First-principles data

crystal  space group  measured  method  bulk modulus K [GPa]
LaYPdGa  Amm2  -  r2SCAN  69
Ni2SrGeN  #63  -  r2SCAN  112
C18H18Cl2N2O2  P-1  -  r2SCAN+rVV10  12
AuPtRhY  #47  -  r2SCAN  162
GdNaS2  #166  -  r2SCAN  48
Bi2SiO5  C2/c  Bi2SiO5 (monoclinic ferroelectric, Cc): bulk modulus 69 GPa (300 K, high-pressure synchrotron powder XRD)  r2SCAN  47
In3Pd12Mn  #123  -  r2SCAN  161
GaPt4Sr2Ge3  #115  -  r2SCAN  110
TaRh3Zn2  Cmmm  -  r2SCAN  214
LaCaSrSbO6  #7  -  r2SCAN  132
Pd3IrBa8  #21  -  r2SCAN  15
C17H11LaO11  P-1  -  r2SCAN+rVV10  22